DFT results

We ran r2SCAN+D4 on cubic AlSb and found that its volume per atom is 29.3 Å3/atom. In the lab, AlSb (F-43m) shows a volume of 28.86 Å³/atom (diffraction).

We ran PET-MAD-S 1.6 (machine-learned potential) on delta-ZrH₂ (Fm3̄m) and found that its volume per atom is 9.4 Å3/atom. Measurements on ZrH2 (I4/mmm) find a volume of 9.09 Å³/atom (diffraction).